beta-elemental tin (I41/amd, no. 141) / PBEsol + SOC / bulk resistivity at room temperature 10.0 uOhm cm [experiment: resistivity 11.5 μΩ cm (body-centred tetragonal, 298 K)]
Mo2Ho2C3 (C2/m, no. 12) / r2SCAN / bulk resistivity at room temperature 64.0 uOhm cm
In2Mg4N (I41/amd, no. 141) / r2SCAN / bulk resistivity at room temperature 12.0 uOhm cm
GaCaGe (P63/mmc, no. 194) / r2SCAN / bulk resistivity at room temperature 110.0 uOhm cm
LuZnSn2 (P4/nmm) / PBEsol + SOC / bulk resistivity at room temperature 25.0 uOhm cm
Cu4Zr3Si4 (Immm, no. 71) / r2SCAN / bulk resistivity at room temperature 46.0 uOhm cm
Ga2Mn5Si (I4/mmm, no. 139) / PBEsol / bulk resistivity at room temperature 25.0 uOhm cm
WRh3 (P63/mmc) / PBEsol + SOC / bulk resistivity at room temperature 20.0 uOhm cm
Zr2HfC3 (P-3m1, no. 164) / PBEsol + SOC / bulk resistivity at room temperature 15.0 uOhm cm
CuCa2 (Pnma, no. 62) / r2SCAN / bulk resistivity at room temperature 17.0 uOhm cm
Sn3Ba (P63/mmc, no. 194) / PBEsol + SOC / bulk resistivity at room temperature 35.0 uOhm cm [experiment: resistivity 200 μΩ cm (single crystal, 300 K, four-probe)]
L12 Rh3Ta (Pm-3m, no. 221) / r2SCAN / bulk resistivity at room temperature 8.4 uOhm cm
Pd4Nb (I4/m, no. 87) / r2SCAN / bulk resistivity at room temperature 25.0 uOhm cm
Cr2TiS4 (C2/m) / PBEsol / bulk resistivity at room temperature 83.0 uOhm cm
Ga10NiPr3 (Pmmm, no. 47) / r2SCAN / bulk resistivity at room temperature 36.0 uOhm cm
AlAg4Mg (Amm2, no. 38) / r2SCAN / bulk resistivity at room temperature 6.1 uOhm cm